formula & space group & case & method & remark & result & lab value \\
\hline
AlGaTi$_{2}$ & Cmmm & - & PET-OMat-S (machine-learned potential) & - & cell volume per atom 16 Å^3/atom & - \\
Co$_{7}$Si$_{6}$Ti$_{4}$ & Im-3m & at the lattice parameters of Ti$_{4}$Co$_{7}$Ge$_{6}$ & DFT (PBE) & - & mean density of states in a window of roughly ±0.4 eV centred on E$_{F}$ 0.508 states/eV per atom & - \\
InO$_{7}$ScSi$_{2}$ & C2 & - & DFT (PBE) & - & transverse sound velocity v$_{t}$ of the polycrystalline aggregate 3.993 km s⁻¹; Debye temperature derived from elastic moduli 579.3 K & - \\
AlZr$_{2}$ & I4/mcm & -0.8% equibiaxial strain in (001) & DFT (PBEsol) & - & a 6.731 Å; cell length c 5.375 Å; mass density 5.712 g cm⁻³; average nearest-neighbor distance 2.812 Å; shortest center-to-vertex distance in the Zr coordination polyhedron 2.875 Å; maximum first-shell Zr–neighbour separation r$_{max}$ 3.620 Å & unstrained AlZr2 (I4/mcm): a = 6.854, c = 5.501 Å (powder, X-ray diffraction); unstrained AlZr2 (phase not stated): density = 5.654 g/cm³ (X-ray density) \\
PSbSe$_{6}$V$_{2}$ & - & nanosheet & hybrid DFT (HSE06) & - & magnetization M 0.4 μB per atom & - \\
La2RuAlO6 & I4/m & - & DFT (r2SCAN) & - & mean density of states in a window of roughly ±0.2 eV centred on E$_{F}$ 0.369 states/eV per atom; spin polarization near E$_{F}$ -99.82 %; maximum spin magnetic moment on a single atom 0.584 μB & - \\
CaF2-type nickel disilicide & - & - & r2SCAN+rVV10 & - & calculated energy band gap 0.0 eV & - \\
HfZrTi2O8 & Cmm2 & - & AM05 & - & hole effective mass (harmonic mean over directions) 2.453 m0 & - \\
As$_{3}$RbZn$_{4}$ & P4/mmm & -1.5% equibiaxial strain in (001) & DFT (PBE) & - & cell volume per atom 23 Å^3/atom & unstrained As3RbZn4 (P4/mmm): volume = 22.52 Å³/atom (200 K, diffraction) \\
Mg$_{3}$S$_{2}$Te & P3m1 & - & DFT (PBE) & - & effective mass of electrons 0.24 m0 & - \\
Na4AgAlSn2 & C2/m & - & revPBE & - & E$_{f}$ -0.1 eV per atom & - \\
CuAl2 & I4/mmm & +1.2% biaxial strain in the (001) plane & PW91 & - & calculated energy band gap 0.0 eV & unstrained CuAl2 (CuAl2 type, I4/mcm): band gap = 0 eV (a metal, no gap) \\
MnCr2S4 & C2/m & +2.4% uniaxial strain along [010] & WC & - & magnetization M 0.1 μB per atom & unstrained MnCr2S4 (spinel, Fd-3m): saturation moment per atom = 0.186 μB (low temperature, canted Mn sublattice) \\
lead(II) oxide & - & nanosheet, uniaxial strain of +1.5% in the sheet plane, transverse to the shortest primitive vector & DFT (PBE) & - & electron affinity 2.0 eV & - \\
osmium diantimonide & Pnnm & under uniaxial strain of +2% in the [100] direction & PET-OMat-S (machine-learned potential) & - & lowest ω$_{opt}$(Γ) (< 0 if imaginary) 86.81 cm-1 & - \\
tantalum nickel sulfide & Cmcm & -0.5% equibiaxial strain in (010) & PBE+D3(BJ) & - & a 3.348 Å; lattice parameter b 12.03 Å; cell length c 14.94 Å; mass density 6.413 g cm⁻³; average nearest-neighbor distance 2.336 Å; shortest center-to-vertex distance in the S coordination polyhedron 2.207 Å & Ta2NiS5 (orthorhombic, Cmcm): a = 3.415, b = 12.146, c = 15.097 Å (earlier experimental structure determination, on the paper's own axes) \\
Nb$_{3}$Sn$_{2}$Ta$_{3}$ & Pmm2 & under uniaxial strain of -2% in the [100] direction & DFT (PBEsol) & - & a 5.097 Å; lattice parameter b 5.340 Å; cell length c 5.298 Å; mass density 12.20 g cm⁻³; average nearest-neighbor distance 2.646 Å; shortest center-to-vertex distance in the Nb coordination polyhedron 2.520 Å & - \\
Co$_{6}$Ge$_{3}$NbSi$_{3}$ & P6mm & - & DFT (r2SCAN) & - & mean density of states in a window of roughly ±0.4 eV centred on E$_{F}$ 0.545 states/eV per atom & - \\
LaRhIn & P-62m & - & optB88-vdW & doubtful: it includes the strain energy of another functional's geometry & E$_{f}$ -0.8 eV per atom & - \\
CCd$_{2}$PY & P4mm & at the lattice parameters of Mg$_{2}$YCP & DFT (PBEsol) & - & mean density of states in a window of roughly ±0.2 eV centred on E$_{F}$ 0.210 states/eV per atom & - \\
Mg2SnSiN4 & I-4 & - & DFT (PBEsol) & - & calculated energy band gap 2.1 eV & - \\
BiCaHg & F-43m & at the lattice parameters of CaAuBi & DFT-LDA & - & mean density of states in a window of roughly ±0.2 eV centred on E$_{F}$ 0.594 states/eV per atom; average Fermi velocity 5.620 10⁵ m/s & - \\
CsCl-type CsAu & Pm-3m & - & DFT-LDA & - & cell volume per atom 31 Å^3/atom & volume = 38.71 Å³/atom (diffraction) \\
F$_{2}$N$_{2}$SiTi & Cmmm & at the lattice parameters of SiGeN$_{2}$F$_{2}$ & PBE+D3(BJ) & doubtful & magnetization M 0.1 μB per atom & - \\
yttrium(III) selenide & R-3m & at the lattice parameters of Bi$_{2}$Se$_{3}$ & r2SCAN+rVV10 & - & calculated energy band gap 2.0 eV & - \\
AgAuCo$_{2}$In$_{2}$ & P-6m2 & - & DFT (PBEsol) & not the ground state & magnetization M 0.5 μB per atom & - \\
wurtzite cadmium telluride & - & - & DFT (PBE) & - & cell volume per atom 37 Å^3/atom & CdTe (F-43m): volume = 34.01 Å³/atom (diffraction) \\
ReSSe & - & sheet, on the lattice of WSSe & DFT (r2SCAN) & - & density of states at the Fermi energy 1.252 states/eV per atom & - \\
WReS$_2$Se$_2$ & P-6m2 & - & DFT (PBEsol) & - & mean density of states in a window of roughly ±0.2 eV centred on E$_{F}$ 0.372 states/eV per atom & - \\
FePtNi6 & Pmm2 & - & DFT (PBEsol) & - & calculated energy band gap 0.0 eV & - \\
MnFePtNi & Pmmm & - & DFT (PBE) & - & magnetization M 0.0 μB per atom & - \\
rhombohedral yttrium oxyfluoride & R-3m & +2.4% equibiaxial strain in (0001) & DFT (PBEsol) & - & calculated energy band gap 4.9 eV & unstrained YOF (R-3m): band gap = 7.2 eV (powder) \\